Simulation summary

Q: What does GGA-PBEsol give for tetragonal ordered ZnGe$_{0.5}$Si$_{0.5}$N$_2$ (space group I$\bar{4}$)?
A: The electron effective mass is 0.25 m₀.

Task: estimate the GGA-PBEsol result for BeHgGeSe4 (space group I-4).
Answer: mean atomic volume 23.5 A^3/atom

Task: estimate the GGA-PBEsol result for cubic ZrTaMo$_2$ (space group Fm$\bar{3}$m) (on the lattice of ZrTaNb2).
Answer: D(E) averaged from about 0.2 eV below to about 0.2 eV above E$_F$ 1.290 states/eV per atom, mean carrier speed at the Fermi energy 4.773 10⁵ m/s, intraband plasma frequency ω$_p$ (isotropic average) 7.602 eV and direction-averaged ρλ 5.294 10⁻¹⁶ Ω m²

Task: estimate the MACE-MPA-0 (machine-learned potential) result for tetragonal BeZn$_3$O$_4$ (space group I$\bar{4}$2m).
Answer: ΔH$_f$ -1.86 eV/atom

Task: estimate the PBEsol+DMFT result for tetragonal SrCuO$_2$ (-0.8% biaxial strain in the (001) plane).
Answer: largest long-lived d-shell local moment in the paramagnetic state 0.165 Bohr magnetons, highest instantaneous on-site magnetic moment of the d electrons 0.755 Bohr magnetons and ratio of the quasiparticle effective mass to the band mass 1.630

Q: What does GGA-PBEsol give for monoclinic CsRb$_2$InBr$_3$Cl (space group Pm) (-1.6% biaxial strain in the (001) plane)?
A: The calculated VBM–CBM gap is 3.15 eV.

Task: estimate the r²SCAN result for Ag2AlGaS2Te2 (space group P1).
Answer: reciprocal of the direction-averaged inverse hole effective mass 0.348 m₀, highest zone-center phonon frequency of the computed cell 416.5 1/cm and AgAlSTe–AgGaSTe mixing energy (Cc endmembers as reference) 0.745 meV atom⁻¹

Task: estimate the r²SCAN result for trigonal VZr$_3$Ti$_2$N$_6$ (space group P$\bar{3}$m1) (on the lattice of HfZr3Ti2N6).
Answer: D(E) averaged from about 0.4 eV below to about 0.4 eV above E$_F$ 0.510 states/eV per atom

Q: What does HSE give for monoclinic ordered Hf$_{0.75}$Zr$_{0.25}$O$_2$ (space group C2/m)?
A: The calculated minimum vertical band gap is 5.473 eV.

Q: What does WC give for K2 Mg1 Si1 Te4 (space group I-4, #82)?
A: The mean atomic volume is 35.4 A^3/atom.

Task: estimate the r²SCAN result for rhombohedral Zr$_2$CO (space group R$\bar{3}$m) (-0.5% uniaxial strain along [0001]).
Answer: in-plane ρλ product 9.598 10⁻¹⁶ Ω m², (ρλ)_c 30.03 10⁻¹⁶ Ω m², E$_{strained}$ − E$_{unstrained}$ 0.258 meV atom⁻¹ and uniaxial stress (+ tensile, − compressive) -1.320 GPa

Task: estimate the MACE-MPA-0 (machine-learned potential) result for AgCuMgSnTe4 (space group I-4) (-1% uniaxial strain along [001]) (remark: without LO-TO splitting).
Answer: highest optical phonon frequency at Γ 224 1/cm

Task: estimate the HSEsol result for Y2ScInN4 (space group P4/mmm) (+1.5% biaxial strain in the (001) plane).
Answer: calculated minimum vertical band gap 0.585 eV

Task: estimate the PET-OMat-S (machine-learned potential) result for orthorhombic Co$_3$Al$_2$Ge$_2$ (space group Immm).
Answer: VRH shear modulus G 74.43 GPa, VRH Young's modulus 190.9 GPa, ν$_H$ 0.282, longitudinal sound velocity v$_l$ (polycrystalline) 6.010 km s⁻¹, v$_t$ (polycrystal) 3.309 km s⁻¹ and Debye temperature from elastic constants 465.5 K

Task: estimate the r²SCAN result for CrB-type ScSi.
Answer: longest Sc bond length in the first coordination shell 2.952 Å

Task: estimate the LDA (VWN) result for Na2LiMoF6 (space group Fm-3m).
Answer: magnetization M 0.30 μB per atom

Q: What does r²SCAN give for β-BaZrF$_6$ (remark: without LO-TO splitting)?
A: The highest optical phonon frequency at Γ is 555 1/cm.

Q: What does PET-MAD-S 1.6 (machine-learned potential) give for tetragonal SrGa$_6$ (space group P4/mmm)?
A: The mean atomic volume is 20.8 A^3/atom.

Task: estimate the HSE result for trigonal ordered Cd$_{0.25}$Hg$_{0.25}$Zn$_{0.5}$Se (space group P3m1).
Answer: frequency of the lowest Γ-point optical mode (negative values denote imaginary frequencies) 24.75 1/cm

Q: What does GW (G0W0@r2SCAN) give for orthorhombic FeRu$_3$Ga$_{12}$ (space group Amm2) (+1.2% biaxial strain in the (001) plane)?
A: The calculated VBM–CBM gap is 0.56 eV.

Task: estimate the PET-OMAD-S (machine-learned potential) result for cubic In$_4$Sn$_4$Bi$_3$Sb (space group P$\bar{4}$3m).
Answer: ΔH$_f$ 0.12 eV/atom

Task: estimate the PBEsol+U result for orthorhombic CaCoOS (space group Cmc2$_1$) (+4.5% shear strain between [010] and [100]).
Answer: magnetization M 0.00 μB per atom

Q: What does r2SCAN+SOC give for orthorhombic Cs$_2$ZnCl$_3$F$_2$ (space group Amm2) (remark: doubtful: the cell and its end members may not have kept one structure)?
A: The Cs$_2$ZnF$_5$–Cs$_2$ZnCl$_5$ mixing energy (P4/mmm endmembers as reference) is 0.191 meV atom⁻¹.

Q: What does revPBE0 give for rhombohedral ordered Ga$_{0.4}$Al$_{0.6}$N (space group R3m) (at 6 GPa)?
A: The calculated minimum vertical band gap is 5.184 eV.
In the lab, Ga0.4Al0.6N (alloy, P63mc) shows a band gap of 5.0 eV (film, 10 K, band-edge photoluminescence peak).